Computed values

- cubic TaMo in Pm-3m: DFT (PBEsol) electron-phonon coupling constant λ 0.256, conduction-electron mean free path at 300 K 17.02 nm
- orthorhombic W2NiB2 in Immm: DFT (PBEsol) electronic DOS in a window of about ±0.2 eV centered on the Fermi energy 0.306 states/eV per atom, direction-averaged ω_p 3.476 eV, orientationally averaged ρλ figure of merit 16.92 10⁻¹⁶ Ω m²
- rhombohedral AlBNP in R3m, [1-100]–[0001] shear strain: +1.5%: vdW-DF2 calculated minimum direct energy gap 1.931 eV
- cubic PbF2 in Fm-3m, under 5 GPa pressure: PET-OMAD-S (machine-learned potential) cell volume per atom 16.1 Å³/atom; vs expt.: PbF2 (Fm-3m) at ambient pressure: volume 17.38 Å³/atom (diffraction)